First-principles data

We ran AM05 on Cs2H2SeS (space group Pm) and found that its ΔE_mix vs. P21/m CsHS and P21/m CsHSe is 2.664 meV/atom.

We ran HISS on ScPt2Zn (space group Fmmm) and found that its density of states within about 0.4 eV of the Fermi energy is 0.232 states/eV per atom.

When B3P2Sb (space group P3m1, #156) (ε_biax = +0.75% in the (0001) plane) is calculated with HSE, the calculated lowest direct bandgap is 2.213 eV.

When In2Si (space group I4/mcm, #140) is calculated with r²SCAN, the ρ is 6.241 g cm⁻³, the mean NN distance is 2.909 angstrom, the unit-cell parameter a is 7.137 angstrom, the c-axis lattice parameter is 5.385 angstrom and the average distance from the Si site to its 2 nearest neighbors is 2.692 angstrom.

We ran GLLB-SC on BaSb2Al2O7 (space group R32) (-2.4% uniaxial strain along [11-20]) and found that its calculated lowest direct bandgap is 5.651 eV.

We ran r2SCAN+SOC on BaSrF2 (space group R-3m) (+1.5% biaxial strain in the (0001) plane) and found that its density of states within about 0.2 eV of the Fermi energy is 0.234 states/eV per atom, its strain energy per atom is 2.764 meV/atom and its average in-plane stress (tensile positive) is 1.019 GPa.

When rhombohedral Al4C3 (under +3.38% shear between [1-100] and [0001]) is calculated with GGA-PBEsol, the static k value is 17.5.

When Y2AgGe (space group Amm2, #38) is calculated with LDA (remark: doubtful: it includes the strain energy of another functional's geometry), the formation enthalpy is -0.63 eV atom⁻¹.

We ran SevenNet-l3i5 (machine-learned potential) on Y3SeS2F3 (space group R32) and found that its speed of sound (shear waves, polycrystal) is 2.944 km s⁻¹ and its θD from elastic constants is 377.8 K.

We ran PBEsol+SOC on MnTe (space group P42/mnm) (remark: not the ground state) and found that its density of states within about 0.2 eV of the Fermi energy is 0.379 states/eV per atom, its largest on-site spin moment is 4.336 Bohr magnetons and its maximum absolute local orbital moment is 0.021 Bohr magnetons. As measured, MnTe (NiAs type, P63/mmc) has an ordered moment of 5 μB (for Mn).

When GaAl4N2P3 (space group I-4m2, #119) (ε_biax = -2.4% in the (001) plane) is calculated with PET-OMat-S (machine-learned potential), the volume per atom is 15.7 Å^3/atom.

We ran r2SCAN+D3(BJ) on Zr2SSeTe2 (space group P3m1, #156) and found that its unit-cell parameter a is 3.764 angstrom, its c-axis lattice parameter is 13.36 angstrom, its ρ is 5.561 g cm⁻³, its mean NN distance is 2.772 angstrom, its shortest S nearest-neighbour distance is 2.615 angstrom and its maximum first-shell S–neighbour separation r_max is 2.615 angstrom.

When BaSi2 (space group P6/mmm, #191) is calculated with M06-SX, the volume per atom is 24.7 Å^3/atom. When BaSi2 (P6/mmm) is measured, the volume is 26.87 Å³/atom (diffraction).

We ran r2SCAN0 on Cd3Hg2Zn3S8 (space group P3m1, #156) ((0001) biaxial strain, ε∥ = -3%, ε⊥ = 0) and found that its calculated lowest direct bandgap is 2.569 eV.

When TaCu3 (space group Fm-3m, #225) is calculated with GGA-PBEsol, the K0 is 195 GPa.

When Ba2V2Se2OF2 (space group I4/mmm, #139) (uniaxial strain ε = -1.5% along [100]) is calculated with SevenNet-0 (machine-learned potential) (remark: not the ground state), the volume per atom is 20.4 Å^3/atom.